Calculated properties

[GGA-PBEsol] AlBiFe2O6 (space group R3) (remark: doubtful): calculated direct gap Eg,dir = 0.481 eV
[PBE+U] ordered Mg0.5Zn0.5SnO3 (space group R3): calculated direct gap Eg,dir = 2.370 eV
[PBE0@PBE] B2 CsCl, biaxially strained by -0.5% in the (111) plane: calculated direct gap Eg,dir = 7.414 eV; vs experimental value: unstrained CsCl (CsCl type, Pm-3m): band gap = 8.3 eV (mostly low-temperature values)
[HSE06@PBE] SiC3 (space group Imm2): calculated direct gap Eg,dir = 2.116 eV
[HSE] Pb2TiSnO6 (space group P4/mmm), in the Ba2TiSnO6 lattice: calculated direct gap Eg,dir = 3.086 eV
[rev-vdW-DF2] orthorhombic SiSe2 (space group Ibam), -0.75% biaxial strain in the (001) plane: calculated direct gap Eg,dir = 1.639 eV
[GLLB-SC] ordered Ge1.5Si1.5N4 (space group Pm): calculated direct gap Eg,dir = 5.264 eV
[PBE0] Ge5Sn3 (space group P3m1), -1.2% uniaxial strain along [0001] (remark: doubtful: the step to a band edge, which was taken from another method's bands, may not hold here): calculated direct gap Eg,dir = 0.365 eV
[PBE0@PBE] CdZnSSe (space group Pmc21), -1.2% uniaxial strain along [010]: calculated direct gap Eg,dir = 2.790 eV; vs experimental value: Cd0.5Zn0.5S0.5Se0.5 (wurtzite, P63mc): band gap = 2.43 eV (film, 300 K, optical transmission)
[PBE0] stannite Cu2ZnGeS4 (space group I-42m), at 4 GPa: calculated direct gap Eg,dir = 2.569 eV; vs experimental value: Cu2ZnGeS4 (stannite, I-42m) at ambient pressure: band gap = 2.25 eV (300 K, direct)
[HSE06@PBE] InYAl2N4 (space group Pmm2): calculated direct gap Eg,dir = 1.468 eV
[GW (G0W0 from PBEsol)] ordered Ge0.25Si0.75C (space group P3m1), biaxially strained by +0.75% in the (0001) plane: calculated direct gap Eg,dir = 4.171 eV
[HSE06@PBE] YAlO3 (space group Imma), uniaxially strained by +0.75% along [001]: calculated direct gap Eg,dir = 6.234 eV
[GGA-PBE] LuScTa2O8 (space group I-4): calculated direct gap Eg,dir = 4.104 eV
[vdW-DF-cx] InScO3 (space group P3m1): calculated direct gap Eg,dir = 2.142 eV
[r²SCAN] Hg2Ge2N3Cl3 (space group R3): calculated direct gap Eg,dir = 0.625 eV
[r²SCAN] ordered GeS0.5Se0.5 (space group Pmn21): calculated direct gap Eg,dir = 1.278 eV; vs experimental value: GeS0.5Se0.5 (alloy, Pnma): smallest direct gap = 1.38 eV (polarised absorption and photoreflectance)
[r²SCAN] HfSnO4 (space group C2/m): calculated direct gap Eg,dir = 3.411 eV
[PBE0@PBE] LiGaSiO4 (space group C2/m), at 12 GPa: calculated direct gap Eg,dir = 6.906 eV
[r²SCAN] 2H delafossite AgCoO2, biaxially strained by +1.5% in the (0001) plane: calculated direct gap Eg,dir = 1.370 eV
[GFN1-xTB (tight binding)] SnSi5C6 (space group Cm): calculated direct gap Eg,dir = 2.031 eV
[HSE06@PBE] ordered Mg0.75Zn0.25O (space group P4/mmm), uniaxially strained by -4.5% along [001], zero transverse strain: calculated direct gap Eg,dir = 6.163 eV
[PBE0] 3R-WS2 (space group R3m): calculated direct gap Eg,dir = 3.152 eV; vs experimental value: smallest direct gap = 2.06 eV (3R, 77 K, A exciton transition energy, exciton binding not added)
[r²SCAN] HfS2 (space group P-3m1), in the HfSe2 lattice: calculated direct gap Eg,dir = 2.279 eV
[B3PW91] Zn3SeTe2 (space group P3m1): calculated direct gap Eg,dir = 1.666 eV
[GGA-PBEsol] InGaN2 (space group Cm), -1% uniaxial strain along [001]: calculated direct gap Eg,dir = 0.463 eV; vs experimental value: In0.5Ga0.5N (alloy, wurtzite, P63mc): band gap = 1.75 eV (film, 295 K, optical absorption)
[DFT-LDA] SrZrO2 (space group R3m): calculated direct gap Eg,dir = 0.630 eV
[MS2] Cs2AgYCl6 (space group Fm-3m), biaxially strained by +1% in the (001) plane: calculated direct gap Eg,dir = 4.376 eV
[GGA-PBE] ordered Ge2.5Si0.5N4 (space group I-4), biaxially strained by -1.5% in the (001) plane: calculated direct gap Eg,dir = 2.202 eV
[GGA-PBEsol] MgZn2Se3 (space group Imm2), +3% uniaxial strain along [001]: calculated direct gap Eg,dir = 1.541 eV
[HSE] ordered Sn0.25Ge0.75S0.5Se0.5, nanosheet: calculated direct gap Eg,dir = 1.852 eV
[HSE06@PBE] La5YO9 (space group R3), biaxially strained by +1.2% in the (0001) plane: calculated direct gap Eg,dir = 5.711 eV